Task: estimate the SevenNet-l3i5 (machine-learned potential) result for Ti₂NbCN₂ (space group P3m1, no. 156).
Answer: bulk modulus B 287 GPa

Q: What does PBEsol give for InGaSb2 (space group P3m1)?
A: The bulk modulus B is 46 GPa.

Q: What does PBE+U give for BaTiO2S (space group P4/mmm)?
A: The bulk modulus B is 111 GPa.

Task: estimate the PBE result for Rb₂HfCl₆ (space group Fm3̄m, no. 225) (on the lattice of Cs2HfCl6).
Answer: bulk modulus B 6 GPa

Q: What does SevenNet-l3i5 (machine-learned potential) give for FeMn2Ni (space group P4/mmm) (remark: not the ground state; doubtful: it relaxed to a cell whose proportions differ from the given one's by over 8%)?
A: The bulk modulus B is 423 GPa.

Q: What does PET-OMat-S (machine-learned potential) give for In₄GaSb₂As₃ (space group R3m, no. 160)?
A: The bulk modulus B is 44 GPa.

Q: What does SevenNet-l3i5 (machine-learned potential) give for Zr2NTe (space group Pmm2)?
A: The bulk modulus B is 126 GPa.

Task: estimate the PET-MAD-S 1.6 (machine-learned potential) result for wurtzite SiGe (started as wurtzite).
Answer: bulk modulus B 80 GPa

Q: What does MACE-MPA-0 (machine-learned potential) give for BaSrNbTiO6 (space group Pmmm)?
A: The bulk modulus B is 162 GPa.

Task: estimate the PET-OMat-S (machine-learned potential) result for MnCoAs (space group P4/nmm, no. 129).
Answer: bulk modulus B 100 GPa

Task: estimate the SevenNet-l3i5 (machine-learned potential) result for HfZrGe₂O₈ (space group C222, no. 21).
Answer: bulk modulus B 164 GPa

Task: estimate the Stillinger-Weber (force field) result for Cd₂HgZnSe₄ (space group Cm, no. 8).
Answer: bulk modulus B 56 GPa

Task: estimate the PET-OMat-S (machine-learned potential) result for HfSi5C4Ge2 (space group Pmm2).
Answer: bulk modulus B 131 GPa

Task: estimate the PET-MAD-S 1.6 (machine-learned potential) result for Sc₄AlN₅ (space group C2/m, no. 12).
Answer: bulk modulus B 206 GPa

Task: estimate the MACE-MPA-0 (machine-learned potential) result for FeCoNi2 (space group Pmm2).
Answer: bulk modulus B 191 GPa

Task: estimate the optB88-vdW result for AuBr (space group Fm3̄m, no. 225).
Answer: bulk modulus B 54 GPa

Task: estimate the PET-OMat-S (machine-learned potential) result for Sr₂MoCrO₆ (space group P4/mmm, no. 123) (remark: not the ground state).
Answer: bulk modulus B 152 GPa

Task: estimate the PET-OMAD-S+D3(BJ) (machine-learned potential) result for Ga₄TeSeS₂ (space group P3m1, no. 156).
Answer: bulk modulus B 37 GPa

Task: estimate the LDA result for GaAl₄As₅ (space group Imm2, no. 44).
Answer: bulk modulus B 75 GPa

Q: What does PBE give for MgTl2As2 (space group R-3m)?
A: The bulk modulus B is 33 GPa.

Q: What does PBEsol give for In₂PAs (space group Pm, no. 6)?
A: The bulk modulus B is 60 GPa.

Task: estimate the SevenNet-0 (machine-learned potential) result for Ir₃Ni₃Cd₈ (space group C2/m, no. 12).
Answer: bulk modulus B 92 GPa

Q: What does PET-MAD-S 1.6 (machine-learned potential) give for Ge₃Si₃N₈ (space group Cc, no. 9)?
A: The bulk modulus B is 204 GPa.

Task: estimate the r2SCAN+rVV10 result for β-CdH₂O₂.
Answer: bulk modulus B 58 GPa
Experimentally, it has a bulk modulus of 37.6 GPa (powder, 300 K, X-ray diffraction in a diamond anvil cell).